crystal; symmetry; case; functional; remark; result; experimental value
β-Ga2O3; C2/m; N substituting for O (site 3 of 3), 16.7% N; DFT-PBEsol; -; "lattice parameter a 12.35 Å; b 3.071 Å; unit cell dimension c 5.841 Å; average of the 3 shortest interatomic distances from the doping site 1.925 Å; ΔV_atom/V_atom 2.188 %"; -
stannite-type Cu₂HgSnSe₄; -; neutral antisite selenium on the tin sublattice (Se_Sn), 32-atom supercell; DFT-HSE06; -; "computed widest band gap in the vicinity of the Fermi level 0.662 eV; computed electronic gap between occupied and empty levels 0.662 eV"; undoped Cu2HgSnSe4 (stannite, I-42m): band gap = 0.17 eV (300 K, direct)
normal spinel zinc orthostannate; -; -; r2SCAN+D3(BJ)-ATM; -; "modulus of rigidity (Hill average) 53.79 GPa; modulus of elasticity (Hill average) 146.6 GPa; elastic stiffness constant C11 215.1 GPa; elastic stiffness constant C12 158.7 GPa; elastic stiffness constant C44 82.78 GPa; isotropic Poisson ratio (VRH) 0.362"; -
TaMoS₄; C2/m, No. 12; nanosheet, 1L nanosheet; rev-vdW-DF2; doubtful: it includes the strain energy of another functional's geometry; ΔEf -1.0 eV atom⁻¹; -
rock-salt TiC; Fm-3m; -; DFT-PBEsol; -; volume per atom 10 Å3/atom; volume = 10.13 Å³/atom (diffraction)
Fe₂Ni; Immm, No. 71; neutral nitrogen interstitial (Nᵢ), 27-atom supercell, Fe-rich conditions; PET-OMat-S (machine-learned potential); -; formation energy -0.1 eV; -
Cd2SnO4; Pbam; (010) surface, 5.0 Å film; DFT (LDA); -; VBM depth below vacuum 6.0 eV; -
CoTi; -; slab cut parallel to the (110) plane, ≈12 Å thick, Ti → Pt substitution at the outermost Ti sites; DFT-PBEsol; -; "near-Fermi-level density of states (DOS, window half-width ≈ 0.2 eV) 0.875 states/eV per atom; spin polarization around the Fermi energy -45.28 %; largest atomic spin magnetic moment 1.290 Bohr magnetons"; -
NiAl₇; P1̄, No. 2; neutral aluminum vacancy (V_Al) (next to 11 Al and 1 Ni), 32-atom supercell; DFT-PBE; -; near-Fermi-level density of states (DOS, window half-width ≈ 0.4 eV) 0.418 states/eV per atom; -
TlBiCl4; Cmmm; (010) surface, 20.2 Å film; DFT (LDA); -; CBM depth below vacuum 5.1 eV; -
K₂Ba₃SrCa₂; R3m, No. 160; -; DFT (LDA); -; near-Fermi-level density of states (DOS, window half-width ≈ 0.4 eV) 1.462 states/eV per atom; -
Mo₂Se₃Te; P3m1, No. 156; neutral fluorine interstitial (Fᵢ), 24-atom supercell; DFT-HSE06; doubtful; computed widest band gap in the vicinity of the Fermi level 0.359 eV; Mo2Se3Te (alloy, P63/mmc): optical gap = 1.42 eV (1 layer, photoluminescence peak)
CdCl2-type cadmium bromide; R3̄m, No. 166; nanosheet, 2 monolayers; HSEsol; -; computed energy band gap 4.2 eV; bulk CdBr2 (R-3m): band gap = 4.47 eV
Sn₂GeSiO₈; P2, No. 3; neutral antisite tin on the germanium sublattice (Sn_Ge), 48-atom supercell; r2SCAN+D3(BJ)-ATM; -; "computed widest band gap in the vicinity of the Fermi level 3.079 eV; computed electronic gap between occupied and empty levels 3.079 eV"; -
In₃Ga₃As₄Sb₂; P3m1, No. 156; -; DFT-PBEsol; doubtful; computed electronic gap between occupied and empty levels 0.000 eV; -
Ni2CuAl3; P4mm; Mn substituting for Ni (next to 9 Al, 1 Cu and 4 Ni), 1 in 8; r2SCAN+rVV10; -; "near-Fermi-level density of states (DOS, window half-width ≈ 0.4 eV) 0.378 states/eV per atom; spin polarization around the Fermi energy -13.59 %; net spin magnetization integrated over the cell 2.57 Bohr magnetons; largest atomic spin magnetic moment 2.404 Bohr magnetons"; -
(001) bcc iron surface; -; 21.3 Å thick layer; EAM (force field); -; surface energy σ 2.5 J/m^2; Fe (Im-3m): mean surface energy = 2 J/m² (rounded value)
HfSnO4; Pnc2; (010) surface, 7.3 Å film; DFT-r2SCAN; -; "mean nearest-neighbour distance 1.993 Å; film thickness measured between the outermost atomic centers 7.027 Å; shortest interatomic contact 1.922 Å"; -
(010) Nb₂Se₃ surface; P2₁/m, No. 11; 3.4 Å thick layer; DFT-PBE; -; surface energy σ 0.6 J/m^2; -
(101̄0) Ba₄HgCdSn₂ surface; R3̄m, No. 166; 8.7 Å thick layer; DFT-PBE; -; computed energy band gap 0.0 eV; -
2H-tungsten ditelluride; -; nanosheet, 1L nanosheet; DFT-PBE; -; CBM depth below vacuum 2.9 eV; -
FeCoB2; Pmn21; (100) surface, 6.0 Å film; DFT-PBEsol; -; surface energy σ 3.4 J/m^2; -
1T-hafnium diselenide; -; nanosheet, 2 monolayers; DFT-r2SCAN; -; VBM depth below vacuum 5.8 eV; -
(112̄0) HgSnCO surface; R3m, No. 160; 10.9 Å thick layer; r2SCANh; -; CBM depth below vacuum 4.7 eV; -